Computed values

MnGeO4 (Cmmm) by r²SCAN, quasi-harmonic to first order → mean linear thermal expansion at 300 K by r2SCAN 5.3 10⁻⁶/K, mean linear thermal expansion from 300 to 1000 K by r2SCAN 7.0 10⁻⁶/K, mean Grüneisen parameter at 300 K by r2SCAN 1.27, thermal pressure coefficient at 300 K by r2SCAN 3.85 MPa/K
cubic tantalum antimonide Ta<sub>3</sub>Sb(210) surface (#223) by DFT-PBEsol → surface energy 2.39 J/m2
orthorhombic GeClF (#62) by DFT-HSE06 → theoretical band gap 4.34 eV
monoclinic TlCoPO<sub>4</sub> (#4) by r²SCAN+U → shear modulus 15 GPa, Young's modulus 41 GPa
PbLa2Te4 (I-42d) by DFT-r2SCAN → density 7.07 g/cm³, energy above competing phases 41 meV/atom, cohesive energy 4.27 eV/atom
tetragonal lanthanum tin sulfide LaSnS (#129) by r²SCAN+rVV10 → ratio of the second-greatest to the greatest of the three principal plasma energies 1, share of sunlight that a flat surface absorbs 49 %, transmittance of daylight through a film 10 nm thick 52 %, plasmonic quality −ε1/ε2 at 633 nm 0.00, reflectance at 633 nm 45 %, contrast of the reflectance between polarisations at 633 nm 12 points
trigonal iron cobalt aluminum silicide FeCo<sub>3</sub>AlSi (#156) by phonons alone in PBEsol, with the spins held in order, at 300 K → phonon-limited resistivity at 300 K 10.92 μΩ cm, phonon-limited mean free path of electrons at 300 K 13.2 nm
monoclinic copper nickel telluride Cu<sub>7</sub>Ni<sub>2</sub>Te<sub>12</sub> (#6) by r²SCAN+rVV10 → formation energy -0.09 eV/atom
hexagonal ordered GaTe<sub>0.5</sub>Se<sub>0.5</sub> (#186) by r²SCAN+rVV10 → theoretical band gap 0.89 eV; vs experiment: GaTe0.5Se0.5 (alloy, monoclinic, C2/m): band gap = 1.8 eV (nanostructure, photoluminescence)
PbBiTe2 (R-3m) by r²SCAN+rVV10 → density 8.38 g/cm³, energy above competing phases 134 meV/atom, cohesive energy 2.89 eV/atom, states at Fermi level 0.56 per eV per atom
arsenopyrite-type OsAsS(10-1) surface by DFT-r2SCAN → surface energy 1.71 J/m2
CdAs2 (I4122) by DFT-HSE06 → theoretical band gap 0.92 eV; vs experiment: band gap = 1.0 eV (tetragonal)